Formula	Symmetry	Case	Theory	Result	observed
Cd3SeTe2	I-4m2	-	DFT (PBEsol)	cell parameter a 4.507 Å; lattice parameter c 18.98 Å; mass density 5.782 g/cm³; mean nearest-neighbor separation 2.734 Å; min. Cd–1NN distance 2.670 Å; maximum distance from Cd to its first-shell neighbors 2.798 Å	-
ordered Sn0.6Ge0.4	P4/mbm	-0.5% uniaxial strain along [110]	DFT (r2SCAN)	cell parameter a 7.974 Å; lattice parameter c 3.773 Å; mass density 6.941 g/cm³; mean nearest-neighbor separation 3.003 Å; min. Ge–1NN distance 2.992 Å; mean ε_trans 0.274 %	-
Ni2Ta3Si	Fd-3m	at 10 GPa	DFT (PBEsol)	cell parameter a 10.92 Å; mass density 14.05 g/cm³; mean nearest-neighbor separation 2.485 Å; min. Ni–1NN distance 2.357 Å; maximum distance from Ni to its first-shell neighbors 2.695 Å; (V − V_0)/V_0 -4.014 %	-
ordered Ta0.5Nb0.5As0.25P0.75	Pmm2	+2.4% uniaxial strain along [100]	DFT (r2SCAN)	cell parameter a 3.430 Å; lattice constant b 3.339 Å; lattice parameter c 11.45 Å; mass density 9.063 g/cm³; mean nearest-neighbor separation 2.551 Å; min. Ta–1NN distance 2.547 Å	-
Ni5Co4SmGe4	I4/mcm	-	DFT (PBE)	cell parameter a 7.924 Å; lattice parameter c 11.80 Å	-
AlAuTe2	P-6m2	at 2 GPa	DFT (LDA)	cell parameter a 4.430 Å; lattice parameter c 19.40 Å; mass density 7.239 g/cm³; mean nearest-neighbor separation 2.635 Å; avg. 1NN shell distance (Al site) 2.669 Å	-
Hf3CaBa2O9	Amm2	+2.4% uniaxial strain along [100]	DFT (PBE)	cell parameter a 4.263 Å; lattice constant b 5.870 Å; lattice parameter c 17.66 Å; mass density 7.470 g/cm³; mean nearest-neighbor separation 2.209 Å; min. Ba–1NN distance 2.887 Å	-
ferroelectric NaNO2	-	-1.2% biaxial strain in the (100) plane	DFT (PBEsol)	cell parameter a 3.593 Å; lattice constant b 5.353 Å; lattice parameter c 5.454 Å; mass density 2.185 g/cm³; mean nearest-neighbor separation 1.564 Å; min. O–1NN distance 1.266 Å	NaNO2 (Imm2): a = 3.642, b = 5.375, c = 5.653 Å (diffraction, on the paper's own axes); unstrained NaNO2 (Imm2): density = 2.17 g/cm³
ordered Hf0.25Zr0.5Ti0.25O2	Amm2	at 4 GPa	DFT (PBE)	cell parameter a 3.547 Å; lattice constant b 7.077 Å; lattice parameter c 10.41 Å; mass density 6.821 g/cm³; mean nearest-neighbor separation 2.008 Å; min. Zr–1NN distance 2.017 Å	-
ordered Sr0.5Ca0.5PbO3	I-42m	-	DFT (PBEsol)	cell parameter a 5.794 Å; lattice parameter c 8.561 Å; mass density 7.375 g/cm³; mean nearest-neighbor separation 2.229 Å	-
ordered Hf0.25Zr0.75C	C2/m	+3% biaxial strain in the (010) plane	DFT (PBE)	cell parameter a 11.34 Å; lattice constant b 3.271 Å; lattice parameter c 5.922 Å; mass density 7.681 g/cm³; mean nearest-neighbor separation 2.361 Å; min. Zr–1NN distance 2.367 Å	-
ordered Cd0.5Hg0.5Se	P3m1	-	DFT (PBEsol)	cell parameter a 4.329 Å; lattice parameter c 7.062 Å; mass density 6.823 g/cm³; mean nearest-neighbor separation 2.647 Å; shortest Hg nearest-neighbor distance 2.655 Å	-